crystal	symmetry	system	theory	remark	result	measured
FeMn₂Si₂	Immm	-	TM	-	density of states N(E) averaged over approximately EF ± 0.2 eV 0.524 states/eV per atom; spin polarisation near the Fermi level -24.11 %; largest local magnetic moment (spin contribution) 2.742 Bohr magnetons	-
CaBiSeS	R3m	-	HSE06 hybrid DFT	-	density of states N(E) averaged over approximately EF ± 0.2 eV 0.457 states/eV per atom; ⟨vF⟩ 4.850 10⁵ m/s	-
Hf₆PtSn	P-3	-	r2SCAN meta-GGA	-	density of states N(E) averaged over approximately EF ± 0.4 eV 0.780 states/eV per atom	-
RuRhP	F-43m	-	SCAN	-	density of states N(E) averaged over approximately EF ± 0.2 eV 0.931 states/eV per atom; ⟨vF⟩ 4.836 10⁵ m/s	-
YAgPb	P6₃/mmc	-	GGA-PBEsol	-	compression modulus 71 GPa	-
HgSnBi₂	P4/mmm	-	rVV10	doubtful: it relaxed to a cell whose proportions differ from the given one's by over 8%	density of states N(E) averaged over approximately EF ± 0.2 eV 0.589 states/eV per atom; ⟨vF⟩ 7.740 10⁵ m/s	-
RbNdS2	R-3m	+4.5% shear strain between [0001] and [11-20]	PBEsol+SOC	-	net spin moment 0.74 μB/atom	-
CaSb₂O₆ (calcium metaantimonate)	P4/mmm	-	r2SCAN meta-GGA	-	average volume per atom 13.1 Å³ per atom	CaSb2O6 (P-31m): volume = 13.27 Å³/atom (294 K, diffraction)
BaMoSe₃	P6₃/mmc	at 1 GPa	MACE-MPA-0 (machine-learned potential)	-	average volume per atom 24.8 Å³ per atom	-
CaMg₅GaSn	C2/c	-	r2SCAN meta-GGA	-	theoretical bandgap 0.00 eV	-
Co3CuNi4	P4/mmm	-	r2SCAN meta-GGA	-	density of states N(E) averaged over approximately EF ± 0.2 eV 0.747 states/eV per atom; spin polarisation near the Fermi level -60.02 %; largest local magnetic moment (spin contribution) 1.934 Bohr magnetons	-
TlRbLa2O4	P-6m2	-	optB88-vdW	-	wavenumber of the lowest-lying optical phonon at the Brillouin zone centre (negative if imaginary) 32.05 cm^-1	-